Computed values

Compound  Symmetry  System  measured  Method  Remark  Result
tetragonal Ta3Al2(100) slab  P4/mbm, #127  6.9 Å film  -  HSE06  -  work function φ 4.32 eV
tetragonal Hf5Zn3(110) slab  P4/mmm, #123  9.0 Å film  -  PBEsol  -  work function φ 4.24 eV
tetragonal MgTe(100) slab  P42/mnm, #136  15.5 Å film  -  HSE06  -  ionization potential 6.64 eV
tetragonal Ca2ScRh7P3  I-4m2, #119  neutral vacancy on the Ca sublattice, 26-atom cell, from the pure elements  -  MACE-MPA-0 (machine-learned potential)  -  energy of formation 3.62 eV
hexagonal BaCuBi  P-6m2, #187  neutral Bi-on-Cu antisite, 24-atom cell, from the pure elements  -  PBEsol  -  energy of formation 0.08 eV
tetragonal KMgCl3  P4/mbm, #127  Se on the Cl site (4-fold site), 1 in 24  -  PBEsol  -  total magnetization of the cell 1 μB; largest single-site spin moment (m_max) 0.578 μB
Al7P4Sb3  R3  neutral Sb vacancy, 42-atom cell, from the pure elements  -  HSE06  doubtful: it includes the strain energy of another functional's geometry  energy of formation 3.93 eV
Zr2Ta3C5  I4/mmm  neutral C vacancy (next to 6 Ta), 50-atom cell, from the pure elements  -  BEEF-vdW  doubtful: it includes the strain energy of another functional's geometry  energy of formation 0.49 eV
rhombohedral ZrSHBr  R3m, #160  -  -  HSEsol  -  theoretical energy band gap 2.75 eV
tetragonal Fe5PtPdNi3(110) slab  P4mm, #99  7.3 Å film  -  HSE06  -  theoretical energy band gap 0.00 eV
orthorhombic ordered Ga0.4Al0.6N  Imm2, #44  Ge on the Ga site, 1 in 10  -  LDA  doubtful: it includes the strain energy of another functional's geometry  substitution energy 2.21 eV
Fe  Fm-3m  (111) surface, 11.8 Å film  Fe (Im-3m): mean surface energy 2.475 J/m² (extrapolated to 0 K, from the liquid's surface tension)  PET-OMat-S (machine-learned potential)  -  E_surf 2.49 J/m2
trigonal CdMn2Br6  P-31m, #162  atomically thin sheet, 1 layer  -  BEEF-vdW  doubtful: it includes the strain energy of another functional's geometry  formation energy per atom -1.00 eV per atom
tetragonal CaNiSb2  P4/nmm, #129  -  -  v2-sregTM  -  density of electronic states g(E) within roughly 0.4 eV on either side of the Fermi level 0.565 states/eV per atom
β-NiB4O7  -  Al on the B site (site 2 of 2), 1 in 16  -  BEEF-vdW  -  total magnetization of the cell 8 μB; largest single-site spin moment (m_max) 1.628 μB
TiRhAs  P31m  neutral As vacancy (next to 6 Rh and 3 Ti), 27-atom cell, from the pure elements  -  r2SCAN+SOC  -  energy of formation 1.83 eV